First-principles data

1. In2Se [P-3m1], -1.5% biaxial strain in the (11-20) plane, other dimensions held: r2SCAN computed electronic band gap 0.00 eV
2. magnesium aluminum oxide spinel, -3% uniaxial strain along [111]: rigid-ion Morse (force field) volume 9.3 Å^3/atom [observed: unstrained MgAl2O4 (Fd-3m): volume = 9.42 Å³/atom (diffraction)]
3. TiNH [F4̄3m, No. 216], on the lattice of ZrNH: MN15 computed lowest direct band-gap energy E_dir 2.850 eV
4. CsNaS [P4₂/mmc, No. 131]: r2SCAN ΔHf -1.02 eV/atom
5. scheelite-type scandium orthovanadate [I4₁/a, No. 88], +1.5% biaxial strain in the (001) plane, other dimensions held: MS-B86bl computed electronic band gap 2.59 eV [observed: unstrained ScVO4 (I41/amd): optical gap = 3.49 eV (77 K, lowest band of the luminescence excitation spectrum)]
6. HfCoNiSi₃ [R3m, No. 160], at 2 GPa: r2SCAN (remark: without LO-TO splitting) highest phonon wavenumber at q = 0 (without LO–TO splitting) 355 cm-1
7. CdZn4SeTe4 [Imm2]: LDA minimum optical phonon frequency ω_min at the Γ point (imaginary modes negative) 41.68 cm-1
8. ordered Cs₀.₅Na₀.₅MgAs [P4mm, No. 99]: LDA effective mass of electrons 0.13 m₀
9. ordered Ga₀.₅Al₀.₂₅In₀.₂₅As₀.₇₅Sb₀.₂₅ [Cm, No. 8]: r2SCAN hole effective mass (harmonic mean over directions) 0.114 m₀, maximum zone-centre vibrational frequency of the computational cell 354.7 cm-1, Ga₂Al₂As₃Sb–Ga₂In₂As₃Sb mixing energy (Fmm2 endmembers as reference) -1.010 meV/atom
10. LiBSe₂ [I4̄2d, No. 122]: MACE-MPA-0 (machine-learned potential) incompressibility 57 GPa
11. Be₂AgGaSe₄ [I4̄2m, No. 121]: HSE06 volume 20.8 Å^3/atom
12. KBiSe₂ [R3m, No. 160], at 4.5 GPa: PBEsol volume 27.1 Å^3/atom [observed: KBiSe2 (R-3m) at ambient pressure: volume = 30.22 Å³/atom (298 K, diffraction)]
13. In₂Ga₂N₃Sb [R3m, No. 160]: PBEsol computed electronic band gap 0.00 eV
14. ordered AgIn₀.₅Al₀.₅Se₂ [I4̄, No. 82]: PBEsol volume 25.7 Å^3/atom
15. AgIn₃As₂S₂ [P4̄m2, No. 115]: MN15 computed lowest direct band-gap energy E_dir 1.960 eV
16. rock-salt hafnium mononitride, +3.6% shear strain between [001] and [110]: r2SCAN minimum optical phonon frequency ω_min at the Γ point (imaginary modes negative) 489.1 cm-1